DFT results

formula & symmetry & system & functional & remark & result & experiment \\
\hline
triclinic Cu₂ZnSnS₃Se & P1, #1 & +2% [010] uniaxial strain, lateral dimensions fixed & r2SCAN meta-GGA & - & lowest optical phonon at the zone centre (negative if imaginary) 70.42 cm⁻¹ & - \\
tetragonal W₃Li₂ intermetallic & I4/mmm, #139 & - & r2SCAN meta-GGA & - & lattice constant a 3.100 Å; density 11.82 g/cm³; mean distance to the nearest neighbour 2.696 Å; mean distance from W to its 8 nearest neighbours 2.725 Å & - \\
trigonal Zn₃Cd₃Se₂Te₄ & P3m1, #156 & - & r2SCAN meta-GGA & - & hole mass (harmonic mean over directions) 0.270 m_e & - \\
L1₁-ordered PtCu & - & biaxially strained by +4.5% in the (112̄0) plane & PET-OMAD-S (machine-learned potential) & without LO-TO splitting & top optical phonon 192 cm⁻¹ & - \\
tetragonal ordered Sr₀.₇₅Ca₀.₂₅Br₂ & I4/mmm, #139 & - & SevenNet-0 (machine-learned potential) & - & elastic constant C44 4.83 GPa; Poisson's ratio (Hill average) 0.360; longitudinal speed of sound in a polycrystal 3.283 km/s; transverse speed of sound in a polycrystal 1.537 km/s; elastic Debye temperature 159.5 K & - \\
monoclinic magnesium calcium iodide Mg₂CaI₆ & C2/m, #12 & - & DFT-LDA & - & hole mass (harmonic mean over directions) 0.556 m_e & - \\
hexagonal zirconium sulfide ZrS₂ & P6₃mc, #186 & - & r2SCAN+D3(BJ) & - & lowest optical phonon at the zone centre (negative if imaginary) 23.91 cm⁻¹; lattice thermal conductivity across the c axis at 300 K 15.17 W/(m K) & ZrS2 (P-3m1): thermal conductivity 2.22 W/(m K) \\
orthorhombic magnesium cadmium telluride MgCd₂Te₃ & Cmc2₁, #36 & -2.25% [001] uniaxial strain, lateral dimensions fixed & r2SCAN meta-GGA & - & mean distance to the nearest neighbour 2.788 Å; shortest distance from Mg to its first shell of neighbours 2.768 Å; longest distance from Mg to its first shell of neighbours 2.777 Å & - \\
Sr2CuO3 & Immm & +1% biaxial strain in the (010) plane & PBEsol+DMFT & - & largest lasting moment of a d shell in the paramagnet 0.154 μB; largest instantaneous moment of a d shell 0.764 μB; mass enhancement of the quasiparticles 1.666 & - \\
monoclinic ordered Hf₀.₇₅Zr₀.₂₅Se₂ & P2/m, #10 & - & PET-OMat-S (machine-learned potential) & - & volume 25.4 Å³ per atom & - \\
LaAuS2 & Pnnm & - & evGW0@r2SCAN & - & calculated smallest direct gap 2.492 eV & - \\
trigonal W₂TaSi₂C₅ & P3m1, #156 & - & DFT (PBEsol) & - & lowest optical phonon at the zone centre (negative if imaginary) 45.52 cm⁻¹ & - \\
cubic titanium nickel platinum germanide Ti₄Ni₃PtGe₄ & P4̄3m, #215 & - & DFT (PBEsol) & - & hole mass (harmonic mean over directions) 0.787 m_e; shear modulus (Hill average) 81.10 GPa; Young's modulus (Hill average) 208.3 GPa; highest zone-centre vibration of the computed cell 311.4 cm⁻¹; energy of mixing from TiPtGe and TiNiGe in the F-43m structure 18.04 meV/atom; Poisson's ratio (Hill average) 0.284 & - \\
rhombohedral lanthanum lutetium silver sulfide LaLu₄AgS₈ & R3m, #160 & - & DFT (PBEsol) & - & static permittivity 13.2 & - \\
rhombohedral Al₃B₂NP₄ & R3m, #160 & - & DFT (PBEsol) & - & volume 14.6 Å³ per atom & - \\
wurtzite InN & - & shear strain of +4.5% between the [11̄00] and [0001] directions & r2SCAN+D3(BJ) & - & energy relative to the unstrained cell 4.959 meV/atom; shear stress 2.269 GPa & - \\
orthorhombic SrCaMgPSb & Cmc2₁, #36 & - & HSE06 hybrid DFT & - & calculated band gap 1.52 eV & - \\
tetragonal Zn₆SeTe₅ & P4̄m2, #115 & - & HSE06 hybrid DFT & doubtful: it includes the strain energy of another functional's geometry & energy of formation -0.64 eV per atom & - \\
tetradymite-type Sb₂SeTe₂ & R3̄m, #166 & at 4 GPa & r2SCAN+D3(BJ) & - & calculated band gap 0.00 eV & Sb2SeTe2 (R-3m) at ambient pressure: band gap 0.34 eV (296 K, optical transmission) \\
Cu3Au-type ZnPt₃ & - & - & SevenNet-0 (machine-learned potential) & without LO-TO splitting & top optical phonon 159 cm⁻¹ & - \\
tetragonal ordered K₁.₅Na₀.₅S & P4̄m2, #115 & - & DFT (PBEsol) & - & lowest optical phonon at the zone centre (negative if imaginary) 74.37 cm⁻¹; mean electronic relative permittivity 3.289; long-wavelength refractive index (mean over directions) 1.814; birefringence (extraordinary less ordinary index) -0.001 & - \\
hexagonal Y₃LiNiCuAl₃ & P6̄, #174 & - & HSE06 hybrid DFT & doubtful: it includes the strain energy of another functional's geometry & energy of formation -0.45 eV per atom & - \\
Li5HF4 & R-3m & - & DFT (PBEsol) & - & elastic Debye temperature 759.5 K & - \\
orthorhombic SbPO₄ & Cmcm, #63 & - & HSE06 hybrid DFT & - & calculated smallest direct gap 5.193 eV & - \\
chalcopyrite CuGaS2 & I-42d & - & HSEsol & - & highest zone-centre vibration of the computed cell 375.4 cm⁻¹ & - \\
cubic manganese gallium germanide Mn₂GaGe & Fm3̄m, #225 & - & PET-OMat-S (machine-learned potential) & - & volume 12.9 Å³ per atom & - \\
Cd3Zn2Se4Te & Cm & - & MACE-MPA-0 (machine-learned potential) & - & shear modulus (Hill average) 16.62 GPa; Young's modulus (Hill average) 44.24 GPa; highest zone-centre vibration of the computed cell 198.6 cm⁻¹; Poisson's ratio (Hill average) 0.331; longitudinal speed of sound in a polycrystal 3.529 km/s; transverse speed of sound in a polycrystal 1.772 km/s & - \\
rhombohedral ordered BaS₀.₅Te₀.₅ & R3m, #160 & - & PET-MAD-S 1.6 (machine-learned potential) & - & mean lattice thermal conductivity at 300 K 2.328 W/(m K); lattice thermal conductivity across the c axis at 300 K 2.221 W/(m K); lattice thermal conductivity along the c axis at 300 K 2.540 W/(m K); mean lattice thermal conductivity at 300 K with a single isotope of each element 2.347 W/(m K) & - \\
trigonal MgCd₃S₃Se & P3m1, #156 & at 3 GPa & HSE03 & - & lowest optical phonon at the zone centre (negative if imaginary) 30.90 cm⁻¹ & - \\
tetragonal ZrGeO₄ & I4₁/amd, #141 & biaxially strained by +1% in the (001) plane & optPBE-vdW & - & calculated smallest direct gap 4.106 eV & - \\
tetragonal LaSbO₄ & I4₁/a, #88 & - & MACE-MPA-0 (machine-learned potential) & - & elastic constant C44 33.18 GPa; Poisson's ratio (Hill average) 0.396; longitudinal speed of sound in a polycrystal 4.964 km/s; transverse speed of sound in a polycrystal 2.057 km/s; elastic Debye temperature 282.9 K & - \\
monoclinic silver arsenide Ag₃As₁₁ & Cm, #8 & - & DFT (PBEsol) & - & calculated smallest direct gap 0.522 eV & - \\